{"formula": "Ni2GeSi", "sg": "Pmn21", "case": "+3% biaxial strain in the (001) plane", "xc": "SevenNet-l3i5 (machine-learned potential)", "volume [Å^3/atom]": 13.0}
{"formula": "Ba2Al4AsP3", "sg": "P21", "case": "-1.5% uniaxial strain along [100]", "xc": "PET-OMat-S (machine-learned potential)", "volume [Å^3/atom]": 25.1}
{"formula": "RuNbO4", "sg": "Cmmm", "case": "-1% biaxial strain in the (001) plane", "xc": "GGA-PBEsol", "volume [Å^3/atom]": 10.9}
{"formula": "MgCoAu", "sg": "Amm2", "case": "at 5 GPa", "xc": "r²SCAN", "volume [Å^3/atom]": 15.0}
{"formula": "ZrTiC2", "sg": "Pmmn", "xc": "MACE-MPA-0 (machine-learned potential)", "volume [Å^3/atom]": 11.8}
{"formula": "Al3N2P", "sg": "P3m1", "xc": "RPBE", "volume [Å^3/atom]": 13.7}
{"formula": "NaTaO3", "sg": "R3c", "expt.": "NaTaO3 (Pnma): volume 11.74 Å³/atom (diffraction)", "xc": "GGA-PBE", "volume [Å^3/atom]": 12.2}
{"formula": "Au2In5", "sg": "I4/mmm", "case": "at 8 GPa", "xc": "MACE-MPA-0 (machine-learned potential)", "volume [Å^3/atom]": 21.3}
{"formula": "NaLaHf2O6", "sg": "P4/mmm", "xc": "GGA-PBEsol", "volume [Å^3/atom]": 13.3}
{"formula": "PtCrO2", "sg": "C2/m", "case": "+3% uniaxial strain along [001]", "xc": "SevenNet-l3i5 (machine-learned potential)", "volume [Å^3/atom]": 11.8}
{"formula": "wurtzite GaP", "sg": "P63mc", "expt.": "GaP (F-43m): volume 20.24 Å³/atom (diffraction)", "xc": "r²SCAN", "volume [Å^3/atom]": 20.6}
{"formula": "TaTiCN", "sg": "R3m", "xc": "GGA-PBEsol", "volume [Å^3/atom]": 10.2}